DFT results

ZrWO4 (No. 65) by HSE06 → density of states N(E) averaged over approximately EF ± 0.2 eV 0.369 states/eV per atom
Mn3Co4Sn (No. 139) by PBEsol → volume 12.0 Å^3/atom
Mg3ZrTi2N6 (C2/m) by r2SCAN+rVV10 (remark: doubtful: it includes the strain energy of another functional's geometry) → E_form -1.66 eV atom⁻¹
MgAl2O4 spinel, -0.8% uniaxial strain along [110] by rigid-ion Morse (force field) → volume 9.4 Å^3/atom [lab value: unstrained MgAl2O4 (Fd-3m): volume 9.45 Å³/atom (diffraction)]
ZnAl3 (No. 12) by PET-MAD-S 1.6 (machine-learned potential) → E_form 0.02 eV atom⁻¹
WMo (No. 146) by r2SCAN → density of states N(E) averaged over approximately EF ± 0.2 eV 0.381 states/eV per atom
Cs2Sb2SSe3 (No. 1) by r2SCAN → highest Gamma-point phonon wavenumber of the calculated cell 324.2 1/cm
Pt2CdAl (No. 123), on the lattice of Pt2CdZn by PBEsol → 300 K lattice-scattering resistivity in the basal plane 5.873 μΩ·cm, phonon-limited resistivity along the c axis at 300 K 4.457 μΩ·cm, electron-phonon coupling strength λ 0.229, electronic mean free path at T = 300 K 29.25 nm
L12-ordered Ni3Co by PBEsol → net magnetic moment μ 0.90 Bohr magnetons per atom [lab value: Co0.25Ni0.75 (alloy, fcc, Fm-3m): saturation moment per atom 0.876 μB (298 K)]
MnGa (No. 63), +3.6% shear strain between [100] and [010] by PET-OMat-S (machine-learned potential) → lowest optical-branch frequency at the BZ center (negative for an imaginary mode) 58.69 1/cm
Ca3MoO6 (No. 146) by PBEsol (remark: doubtful) → electron band mass 2.51 m_0
Na2CdSTe (P3m1) by PBEsol → volume 25.7 Å^3/atom